DFT results

Experimentally, In0.5Ga0.5N (alloy, wurtzite, P63mc) has a band gap of 1.75 eV (film, 295 K, optical absorption). With DFT-HSE06, we obtain for InGaN2 [P-4m2] a calculated band gap of 1.39 eV.